Compound & Space group & System & Functional & Remark & Result & observed \\
\hline
Fe3Ir8(113) surface & C2/m & - & r2SCAN & - & adsorption energy of whole H2O in r2SCAN -0.55 eV & - \\
La4Bi2O & I4/mmm & - & r²SCAN+rVV10 & - & density 7.90 g/cm³; energy above competing phases 82 meV/atom; cohesive energy 5.16 eV/atom; states at Fermi level 0.64 per eV per atom & - \\
NbV3O10 & P-4m2 & - & r²SCAN+rVV10 & - & formation energy -2.5 eV per atom & - \\
Zn16CrW7O32 & C2 & - & r²SCAN+U & the magnetic order is undecided & magnetic moment 0.0 μB per atom & - \\
Ta4NiB & P4/nbm & (210) surface, no spin & r2SCAN & - & surface energy 3.2 J/m² & - \\
Be2Ge2As3P & C2 & start: r²SCAN & GW (G0W0@r²SCAN) & - & calculated band gap 1.5 eV & - \\
Be15MoO16 & I-43m & without spin polarization & r2SCAN & - & formation energy -2.6 eV per atom & - \\
Hf2TiN2(01-12) surface & R-3m & - & r2SCAN & - & surface energy 2.2 J/m² & - \\
La9In4 & I4/m & - & r2SCAN & - & formation energy -0.4 eV per atom & - \\
Ni3Ir2 & C2/m & (112) surface & r2SCAN & - & work function 5.2 eV & - \\
HfZr2C2 & C2/c & H interstitial & r2SCAN & - & binding energy of one added H atom 0.90 eV; volume that one added H atom takes up -0.2 Å³; change of the cell's net moment with one H atom added 0.00 μB & - \\
SrCu3Al5 & Pnma & - & r2SCAN & - & calculated band gap 0.0 eV & - \\
Tc3Ni9Ga3Al & P4/mmm & double counting: fixed, kelvin: 600 & r²SCAN+DMFT at 600 K with a fixed double counting & - & magnetic ions' share of the states at the poorer edge of the gap by DMFT, taken as 0 if there is no gap or a wide band sets it 0.00 % & - \\
Ba7CaNb4V4O24 & Cm & - & r²SCAN+U & - & density 6.21 g/cm³; energy above competing phases 14 meV/atom & - \\
GdCl3 & P63/m & - & r²SCAN+U ΔSCF, scaled to measurement & - & estimated energy of Ce³⁺'s lowest 4f-5d absorption 4.08 eV & - \\
Nb5Ru & Cmmm & - & r2SCAN & - & volume 17 Å³ per atom & - \\
Ca6MgAg2(101) surface & Immm & - & r2SCAN & - & work function 3.1 eV & - \\
double perovskite Lu2NiMnO6 & - & - & r²SCAN+U & - & formation energy -2.8 eV per atom & - \\
Ba6IrO2 & C2/c & - & r²SCAN+rVV10 & - & density 4.54 g/cm³; energy above competing phases 83 meV/atom; cohesive energy 4.24 eV/atom; states at Fermi level 0.46 per eV per atom & - \\
Y2NiGa & P21/m & - & r2SCAN & - & formation energy -0.5 eV per atom & - \\
ordered GeSe0.5S0.5 & P21/m & neutral Ge vacancy, Ge-rich chemical potentials & r²SCAN+rVV10 & - & formation energy 1.3 eV & - \\
Ta2Nb2Ru(110) surface & I4/mmm & - & r2SCAN & - & adsorption energy of whole H2O in r2SCAN -0.86 eV & - \\
UPtAl & P-62m & - & r2SCAN & - & largest atomic moment 2.16 μB; magnetisation 0.00 T; size of the spin polarisation at Fermi level 0.00 %; lead of parallel spins over the best other order -5 meV per magnetic atom & ordered moment 1.16 μB (for U, 2 K, polarized neutron diffraction), saturation moment per atom 0.46 μB (magnetisation along the easy c axis) \\
ThCr2Si2-type SrCo2Si2(001) surface & - & - & r2SCAN & - & adsorption energy of whole H2 in r2SCAN -0.07 eV & - \\
BaPd2Zn2 & Fddd & neutral Ba vacancy & r2SCAN & - & change of the net moment by a vacancy 0.00 μB & - \\
BiAuO2 & C2/c & - & r2SCAN & - & volume 19 Å³ per atom & - \\
K2(N3)Br(212) surface & P4/mbm & - & r2SCAN & - & surface energy 0.2 J/m² & - \\
La4Nd4O7S4 & Cm & - & r2SCAN & - & formation energy -3.3 eV per atom & - \\
Ca2Pd2Pt2P3(112) surface & I-4m2 & - & r2SCAN & - & surface energy 1.1 J/m² & - \\
TiCo4Ge3 & P4/mmm & (001) surface & r2SCAN & - & surface energy 1.4 J/m² & - \\
Sc18WMo2O36 & P-3 & - & r²SCANh & - & formation energy -3.5 eV per atom & - \\
AgCu2GeTe4(211) surface & I-42m & - & r²SCAN+rVV10 & - & surface energy 0.6 J/m² & - \\